LAK predicts that fluorite-type CoSi2 in Fm-3m (P = 5 GPa) has a density of states within about 0.2 eV of the Fermi energy of 0.318 states/eV per atom and an average vF of 7.864 10⁵ m/s.
GFN1-xTB (tight binding) predicts that O4 Sn1 Ti3 in Imm2 (remark: doubtful: it relaxed to a cell whose proportions differ from the given one's by over 8%) has a density of states within about 0.2 eV of the Fermi energy of 1.271 states/eV per atom.
DFT-LDA predicts that ZrSe2 in P-3m1 (on the lattice of PtSe2) has a density of states within about 0.2 eV of the Fermi energy of 0.211 states/eV per atom and an average vF of 4.191 10⁵ m/s.
DFT (PBEsol) predicts that C1 Ge1 S1 Sn1 in R3m (P = 4 GPa) has a density of states within about 0.2 eV of the Fermi energy of 0.233 states/eV per atom.
revPBE gives Al1 Ru2 Ti1 in P4/mmm a density of states within about 0.2 eV of the Fermi energy of 0.622 states/eV per atom and an average vF of 3.871 10⁵ m/s.
SCAN gives TaRuCo2 in P4/mmm a density of states within about 0.2 eV of the Fermi energy of 0.852 states/eV per atom and an average vF of 3.526 10⁵ m/s.
DFT (PBEsol) gives Sb2 Sr1 Zn2 in P-3m1 a density of states within about 0.2 eV of the Fermi energy of 0.041 states/eV per atom.
DFT (PBE) gives Au4 In2 Pd1 Sn1 in Pmm2 (remark: doubtful: the k-mesh, or the interpolation on it, may be too coarse) a density of states within about 0.2 eV of the Fermi energy of 0.317 states/eV per atom.
DFT (PBE) gives LaAuCdCu in F-43m a density of states within about 0.2 eV of the Fermi energy of 0.883 states/eV per atom and an average vF of 4.515 10⁵ m/s.
PBE+D3(BJ) gives In1 Te3 V1 in P3m1 a density of states within about 0.2 eV of the Fermi energy of 0.639 states/eV per atom, a spin polarization P close to the Fermi level of 93.90 % and a largest on-site spin moment of 1.962 μB.
DFT (PBE) gives Ta5 W3 in P2/m (in the W3Mo5 lattice) a density of states within about 0.2 eV of the Fermi energy of 0.740 states/eV per atom.
DFT (PBEsol) gives NiFe2 in Fm-3m a density of states within about 0.2 eV of the Fermi energy of 1.149 states/eV per atom, a spin polarization P close to the Fermi level of -71.43 % and a largest on-site spin moment of 2.723 μB.
DFT (PBEsol) predicts that C1 Si1 Ta1 W1 in R3m has a density of states within about 0.2 eV of the Fermi energy of 0.710 states/eV per atom and an average vF of 4.281 10⁵ m/s.
AM05 predicts that Cu1 O1 Pt1 Se1 in R3m ((10-10)-plane biaxial strain: -1.5%) has a density of states within about 0.2 eV of the Fermi energy of 0.594 states/eV per atom.
RPBE gives Pd1 Sb1 in F-43m a density of states within about 0.2 eV of the Fermi energy of 0.787 states/eV per atom and an energy relative to the P63/mmc phase of 343.2 meV atom⁻¹.
DFT-LDA predicts that Fe2Co3Pt3 in P4mm (+0.5% uniaxial strain along [100]) has a density of states within about 0.2 eV of the Fermi energy of 0.894 states/eV per atom, a spin polarization P close to the Fermi level of -27.64 % and a largest on-site spin moment of 2.925 μB.
r2SCAN meta-GGA predicts that C5 Hf1 Ta2 V2 in Immm (remark: doubtful: the k-mesh, or the interpolation on it, may be too coarse) has a density of states within about 0.2 eV of the Fermi energy of 0.359 states/eV per atom.
DFT (PBEsol) gives RuIr in P4/mmm (+2.25% shear strain between [001] and [110]) a density of states within about 0.2 eV of the Fermi energy of 0.886 states/eV per atom, an average vF of 6.931 10⁵ m/s, a total energy per atom referenced to zero strain of 6.624 meV atom⁻¹ and a shearing stress of 6.823 GPa.
r2SCAN+rVV10 predicts that Au1 S2 in Fmmm has a density of states within about 0.2 eV of the Fermi energy of 0.940 states/eV per atom and an average vF of 3.210 10⁵ m/s.
SCAN predicts that N1 W1 in P63mc has a density of states within about 0.2 eV of the Fermi energy of 0.671 states/eV per atom.
DFT (PBE) predicts that As1 Eu1 Fe2 P1 in I4mm (uniaxially strained by -1.6% along [100]) (remark: doubtful) has a density of states within about 0.2 eV of the Fermi energy of 0.884 states/eV per atom and a spin polarization P close to the Fermi level of 39.49 %.
DFT (PBE) gives C1 N2 Ta2 W1 in Amm2 a density of states within about 0.2 eV of the Fermi energy of 0.054 states/eV per atom.
PW91 predicts that Ba2 Se6 Ti1 Zr1 in Pmm2 (remark: doubtful) has a density of states within about 0.2 eV of the Fermi energy of 0.107 states/eV per atom.
DFT (PBE) gives Co2 Ge1 Ni2 Si1 in P-6m2 a density of states within about 0.2 eV of the Fermi energy of 0.700 states/eV per atom, a spin polarization P close to the Fermi level of -18.01 % and a largest on-site spin moment of 0.359 μB.
DFT-LDA predicts that Au3 Cu1 in Pm-3m (under uniaxial strain of +2% in the [001] direction, other dimensions fixed) (remark: doubtful) has a density of states within about 0.2 eV of the Fermi energy of 0.316 states/eV per atom.
WC predicts that Au1 Pd1 Sn8 in C222 (+1.5% biaxial strain parallel to (001), zero out-of-plane strain) (remark: doubtful) has a density of states within about 0.2 eV of the Fermi energy of 0.423 states/eV per atom.
SCAN predicts that AgInBi2 in Immm has a density of states within about 0.2 eV of the Fermi energy of 0.480 states/eV per atom and an average vF of 8.833 10⁵ m/s.
DFT (PBE) predicts that rocksalt CrN (remark: not the ground state) has a density of states within about 0.2 eV of the Fermi energy of 1.159 states/eV per atom, an average vF of 2.149 10⁵ m/s, a spin polarization P close to the Fermi level of 71.51 %, a Hill shear modulus of 103.4 GPa, an aggregate Young's modulus Y (VRH) of 264.4 GPa and an elastic stiffness c11 of 371.8 GPa. Experiment gives CrN (Fm-3m) a Young's modulus of 400 GPa (B1-NaCl). Experiment gives CrN (Fm-3m) a C11 of 540 GPa (film, X-ray diffraction strain analysis of a polycrystalline coating).
DFT (PBE) gives N3 Nb1 Ti1 Zr1 in Imm2 ((001)-plane biaxial strain: -0.8%) a density of states within about 0.2 eV of the Fermi energy of 0.398 states/eV per atom, a total energy per atom referenced to zero strain of 2.320 meV atom⁻¹ and a mean biaxial stress (tension positive) of -4.202 GPa.
DFT (PBEsol) predicts that As1 Ga1 In1 N1 in Pm (under uniaxial strain of +1% in the [010] direction, other dimensions fixed) has a density of states within about 0.2 eV of the Fermi energy of 0.102 states/eV per atom, a total energy per atom referenced to zero strain of 0.690 meV atom⁻¹ and a σ (uniaxial, tension positive) of 1.337 GPa.
rSCAN predicts that a sheet of Ge1 S2 Se1 Sn1 Te1 (uniaxial ΔL/L0 = +3% along the in-plane direction orthogonal to a shortest lattice vector) has a density of states within about 0.2 eV of the Fermi energy of 0.247 states/eV per atom.
r2SCAN meta-GGA predicts that B2 NiMn in Pm-3m has a density of states within about 0.2 eV of the Fermi energy of 0.490 states/eV per atom, an average vF of 4.808 10⁵ m/s, a spin polarization P close to the Fermi level of -38.65 % and a largest on-site spin moment of 3.841 μB.